orthorhombic TiSiO4 (Pmc2_1)
functional: r²SCAN
remark: doubtful: it includes the strain energy of another functional's geometry
formation enthalpy: -3.10 eV per atom

AlVSe4, isolated sheet
functional: HSE06
remark: doubtful: the step to a band edge, which was taken from another method's bands, may not hold here
calculated E_g: 0.00 eV

tetragonal HfNbZr2O8 (I-42m)
functional: r²SCAN
remark: doubtful: it includes the strain energy of another functional's geometry
formation enthalpy: -3.44 eV per atom

hcp Cd
functional: PBE+D3(BJ)
average volume per atom: 21.5 Å3/atom
experiment: volume = 21.59 Å³/atom (diffraction)

orthorhombic SrLa (Cmmm)
functional: MS2
D(E) averaged from about 0.2 eV below to about 0.2 eV above E_F: 1.575 states/eV per atom
average Fermi velocity: 2.515 10⁵ m/s

olivine-type CaCoGeO4
functional: PBE+U
average volume per atom: 13.3 Å3/atom

trigonal ordered AlAs0.5P0.5 (P3m1), ε_biax = +1.5% in the (10-10) plane
functional: PBE
E_strain: 4.621 meV atom⁻¹
⟨σ_∥⟩ (tension positive): 2.233 GPa

tetragonal Ba2SbI (P4/mmm), ε_biax = +0.8% in the (001) plane
functional: PBE
remark: without LO-TO splitting
highest optical phonon frequency at Γ: 109 cm-1

orthorhombic ScTaGe4 (F222), uniaxial [100] strain of +0.8%
functional: PBE
average volume per atom: 17.3 Å3/atom

orthorhombic CdSnO3 (Pnma)
functional: r²SCAN
electron band mass: 0.19 m0

rhombohedral ordered ZnSn0.5Si0.5O3 (R3)
functional: PBE0@PBE
calculated lowest direct band-gap energy E_dir: 5.137 eV

B6N5P (R32), at 4 GPa
functional: GFN1-xTB (tight binding)
calculated E_g: 1.51 eV